{"formula": "MgHgSn2P4", "sg": "I-4", "xc": "DFT (r2SCAN)", "volume [Å³ per atom]": 25.2}
{"formula": "TiMoGe4", "sg": "C2/m, no. 12", "xc": "SevenNet-0 (machine-learned potential)", "volume [Å³ per atom]": 16.0}
{"formula": "SnGeSi4", "sg": "P3m1, no. 156", "xc": "DFT (r2SCAN)", "volume [Å³ per atom]": 22.8}
{"formula": "Sr3CaAu2Sb2", "sg": "P-4m2, no. 115", "xc": "DFT (LDA)", "volume [Å³ per atom]": 27.3}
{"formula": "SrNb2O6", "sg": "Pbam, no. 55", "xc": "PBE0-1/3", "volume [Å³ per atom]": 13.2, "lab value": "SrNb2O6 (P21/c): volume 13.18 Å³/atom (diffraction)"}
{"formula": "ZrZnCu", "sg": "P-6m2, no. 187", "xc": "AM05+SOC", "volume [Å³ per atom]": 15.5}
{"formula": "L12 TiAl3", "sg": "Pm-3m, no. 221", "xc": "AM05", "volume [Å³ per atom]": 15.4}
{"formula": "HfPdGe", "sg": "P63mc, no. 186", "xc": "DFT-PBEsol", "volume [Å³ per atom]": 17.0}
{"formula": "AuSeBr", "sg": "P-1", "xc": "HSE06+D3(BJ)", "volume [Å³ per atom]": 26.4, "lab value": "AuSeBr (Pnma): volume 25.44 Å³/atom (diffraction)"}
{"formula": "Ag2ZnIn", "sg": "Fmmm", "xc": "OFR2", "volume [Å³ per atom]": 17.4}
{"formula": "CS14", "sg": "R-3m, no. 166", "case": "under an applied pressure of 1.5 GPa", "xc": "HSE06+D3", "volume [Å³ per atom]": 24.0, "lab value": "CS14 (R-3m) at ambient pressure: volume 25.30 Å³/atom (diffraction)"}
{"formula": "Ag2GaTlO4", "sg": "P-3m1, no. 164", "xc": "DFT-PBEsol", "volume [Å³ per atom]": 13.8}
{"formula": "HgTa2O6", "sg": "Imm2, no. 44", "xc": "AM05", "volume [Å³ per atom]": 13.1}
{"formula": "NbVW2", "sg": "Cmmm, no. 65", "xc": "MACE-MPA-0 (machine-learned potential)", "volume [Å³ per atom]": 16.0}
{"formula": "LuGa2Ge2", "sg": "I4/mmm", "xc": "hybrid DFT (HSE06)", "volume [Å³ per atom]": 20.3}
{"formula": "LaYCu2S4", "sg": "P-3m1, no. 164", "xc": "DFT-PBEsol", "volume [Å³ per atom]": 26.8}